Calculated properties

According to r2SCAN+rVV10+SOC, Rb<sub>2</sub>SnCl<sub>4</sub>Br<sub>2</sub> in No. 139 (remark: doubtful: it includes the strain energy of another functional's geometry) has a formation energy of -1.7 eV per atom.
According to TPSS, wurtzite MnO in P63mc (remark: not the ground state) has a net magnetic moment of 2.5 μB per atom.
According to r2SCAN+D3(BJ)-ATM+SOC, Ag2ZnSiS4 in I-42m has a calculated smallest direct gap of 1.813 eV. When Ag2ZnSiS4 (Pc) is measured, the optical gap is 3.28 eV (at an unstated temperature, by diffuse reflectance spectroscopy).
According to vdW-DF-cx, Ba<sub>4</sub>SbBr<sub>5</sub> in No. 71 has a volume of 41 Å³ per atom.